We ran vdW-DF-C09 on Ag2TeCl6 [R-3] and found that its computed min. direct gap is 2.471 eV.
When B<sub>3</sub>InN<sub>3</sub>P [Amm2] (pressure: 2 GPa) is calculated with DFT-r2SCAN, the average volume per atom is 13.9 Å³ per atom.
We ran MS2 on h-BN ((0001)-plane biaxial strain: -3%) and found that its average electron effective mass is 0.53 m_0.
When AsCa<sub>4</sub>K<sub>4</sub>P<sub>3</sub> [Pmm2] is calculated with DFT-HSE06, the average volume per atom is 32.0 Å³ per atom.
We ran rVV10+SOC on LaMnNSi [P4/nmm] (-3.6% strain applied along the [001] axis) and found that its average DOS within approximately ±0.2 eV of the Fermi level is 0.369 states/eV per atom, its maximum spin magnetic moment on a single atom is 1.334 μB and its largest absolute orbital contribution to an atom's magnetic moment is 0.027 μB.
We ran DFT (LDA) on CuTi2Sb3 [P-4m2] and found that its average DOS within approximately ±0.2 eV of the Fermi level is 0.788 states/eV per atom.
When YInPbCl6 [P312] is calculated with SevenNet-0 (machine-learned potential), the bulk modulus B<sub>0</sub> is 17 GPa.
We ran SevenNet-0+D3(BJ) (machine-learned potential) on Ca<sub>2</sub>O<sub>3</sub>Pb [P-3m1] and found that its average volume per atom is 15.0 Å³ per atom.
We ran SCAN+rVV10 on InPd<sub>3</sub> [Pm-3m] and found that its average volume per atom is 15.7 Å³ per atom.
When Ag<sub>2</sub>HgSe<sub>4</sub>Si [Pmn2<sub>1</sub>] is calculated with PET-OMAD-S (machine-learned potential), the Voigt–Reuss–Hill shear modulus is 14.00 GPa, the polycrystalline Young's modulus (Hill) is 38.54 GPa, the isotropic Poisson ratio (VRH) is 0.376, the polycrystalline P-wave velocity is 3.346 km s⁻¹, the shear sound speed (polycrystalline) is 1.490 km s⁻¹ and the Debye temperature from elastic constants is 171.1 K.
We ran DFT-r2SCAN on As<sub>2</sub>GaIn [P3m1] ((10-10)-plane biaxial strain: +0.8%) and found that its unit-cell parameter c is 20.77 Å, its density is 5.361 g/cm^3, its average nearest-neighbor distance is 2.533 Å, its minimum distance from In to its nearest neighbors is 2.595 Å, its largest In–ligand distance in the first coordination shell is 2.664 Å and its out-of-plane strain ε<sub>⊥</sub> for the (10-10) orientation is -0.502 %.
We ran Stillinger-Weber (force field) on ZnHg4S4Se [P1] and found that its average volume per atom is 24.6 Å³ per atom.
When CsF<sub>6</sub>In<sub>2</sub>K [R3] ((10-10)-plane biaxial strain: +1.6%) is calculated with CHGNet 0.3.0+D3(BJ) (machine-learned potential), the average volume per atom is 19.9 Å³ per atom.
When Al<sub>3</sub>As<sub>3</sub>InSb [P3m1] ((0001)-plane biaxial strain: +1%) is calculated with DFT-PBEsol, the average electron effective mass is 0.08 m_0.
We ran DFT-PBEsol on Ga<sub>3</sub>In<sub>5</sub>Te<sub>8</sub> [Pm] ((001)-plane biaxial strain: +1%) and found that its average in-plane normal stress (+ tensile, − compressive) is 0.913 GPa.
We ran PET-OMAD-S (machine-learned potential) on BaCuGa<sub>2</sub> [Cmcm] and found that its heat of formation is -0.36 eV per atom.
We ran B1WC on Tl2NaSbO4 [I-4] and found that its computed min. direct gap is 3.123 eV.
When CoNb<sub>2</sub>Ru<sub>8</sub>Ta [Cm] ((001)-plane biaxial strain: -0.5%) is calculated with DFT-PBEsol, the average DOS within approximately ±0.4 eV of the Fermi level is 1.113 states/eV per atom, the strain energy is 1.416 meV per atom and the average in-plane normal stress (+ tensile, − compressive) is -3.089 GPa.
When GaSSeTl [P6<sub>3</sub>mc] is calculated with r²SCAN+D3(BJ), the average electron effective mass is 0.10 m_0.
We ran DFT (LDA) on Co<sub>4</sub>CuNi [P-6] and found that its bulk modulus B<sub>0</sub> is 252 GPa.
When N<sub>5</sub>Y<sub>4</sub>Zr [I4/m] is calculated with DFT-r2SCAN, the average DOS within approximately ±0.2 eV of the Fermi level is 0.144 states/eV per atom, the Voigt–Reuss–Hill shear modulus is 140.0 GPa, the polycrystalline Young's modulus (Hill) is 335.9 GPa, the elastic stiffness c11 is 376.4 GPa, the elastic stiffness c12 is 93.95 GPa and the elastic stiffness c13 is 90.28 GPa.
We ran DFT-PBEsol on Al3MoRu2 [P4/mmm] and found that its heat of formation is -0.45 eV per atom.
When CY<sub>5</sub> [R-3m] is calculated with MACE-MPA-0 (machine-learned potential), the average volume per atom is 27.8 Å³ per atom.
Experimentally, unstrained As2S3 (P21/c) has a volume of 23.14 Å³/atom (diffraction). When orpiment (As<sub>2</sub>S<sub>3</sub>) [P2<sub>1</sub>/c] (-2.4% strain applied along the [001] axis) is calculated with r²SCAN+D3(BJ), the average volume per atom is 23.5 Å³ per atom.
We ran DFT-HSE06 on HfRh<sub>5</sub>Y<sub>4</sub> [P4/mmm] and found that its computed energy gap is 0.00 eV.
We ran DFT-PBEsol on Co<sub>2</sub>GeRuSi<sub>2</sub> [Amm2] and found that its near-E<sub>F</sub> spin polarization is -29.51 % and its maximum spin magnetic moment on a single atom is 0.675 μB.
We ran PBEsol+DMFT on FeNa<sub>2</sub>O<sub>4</sub>Sc [P2/m] and found that its maximum long-time d-shell magnetic moment in the paramagnetic phase is 4.730 μB and its largest unscreened (instantaneous) d-shell local moment is 4.755 μB.
When Li<sub>3</sub>PSe<sub>4</sub> [Pmn2<sub>1</sub>] (ε<sub>biax</sub> = -2.4% in the (010) plane, all other strains zero) is calculated with rMS-RPBEl, the computed min. direct gap is 2.467 eV.
Experiment gives HgI2 (Cmc21) a volume of 40.75 Å³/atom (diffraction). We ran r²SCAN+D3(BJ) on β-HgI<sub>2</sub> and found that its average volume per atom is 40.3 Å³ per atom.
When C<sub>2</sub>H<sub>7</sub>N<sub>3</sub>Se<sub>2</sub> [P-1] is calculated with rVV10 (remark: without LO-TO splitting), the top zone-centre optical mode is 3149 cm^-1.
We ran SCAN on Si<sub>2</sub>Sn<sub>3</sub> [R-3m] and found that its average DOS within approximately ±0.2 eV of the Fermi level is 0.039 states/eV per atom.
We ran DFT-PBEsol on CuNb<sub>2</sub>Sb<sub>3</sub> [P-4m2] and found that its elastic stiffness c33 is 247.7 GPa, its elastic stiffness c44 is 86.66 GPa, its isotropic Poisson ratio (VRH) is 0.246, its polycrystalline P-wave velocity is 5.274 km s⁻¹, its shear sound speed (polycrystalline) is 3.059 km s⁻¹ and its Debye temperature from elastic constants is 376.7 K.